Ca2Bi (I4/mmm): calculated and measured properties

Lattice constant c
- measured: 16.54 Å (X-ray diffraction)
- calculated, PBE: 17.03 Å
- calculated, PBEsol: 16.83 Å

Lattice constant a
- measured: 4.72 Å (diffraction)
- calculated, PBEsol: 4.785 Å
- calculated, PBE: 4.864 Å

Volume
- measured: 30.71 Å³/atom (diffraction)
- calculated, PET-OMAD-S (machine-learned potential): 32.01 Å³/atom
- calculated, r2SCAN+rVV10: 32.58 Å³/atom
- calculated, PBE: 33.58 Å³/atom
- calculated, CHGNet 0.3.0 (machine-learned potential): 34.44 Å³/atom
- calculated, revTPSS: 32.98 Å³/atom
- calculated, PET-MAD-S 1.6 (machine-learned potential): 32.87 Å³/atom
- calculated, LDA: 30.67 Å³/atom
- calculated, PBEsol: 32.11 Å³/atom
- calculated, PET-OMat-S (machine-learned potential): 33.77 Å³/atom
- calculated, r²SCAN: 33.09 Å³/atom
- calculated, PBE+D4: 32.61 Å³/atom